tetragonal strontium zinc silicide SrZnSi (I41md) by PET-MAD-S 1.6 (machine-learned potential) (remark: without LO-TO splitting) => highest optical phonon frequency at Γ 287 cm^-1
TiZr4S3Se7 (P3m1) by HSE06+D3(BJ) => cell volume per atom 22.4 Å^3/atom
monoclinic F8SiSr2 (C2/m), [001] axis strained uniaxially by +3% by DFT-r2SCAN => calculated Eg (direct) 7.504 eV
monoclinic Ge3S4Sn (Pm), at the lattice parameters of SnGe3Se4 by GW (G₀W₀@PBEsol) => calculated Eg (direct) 2.046 eV [experiment: Ge0.75Sn0.25S (Pnma): smallest direct gap = 1.43 eV (nanostructure, diffuse reflectance)]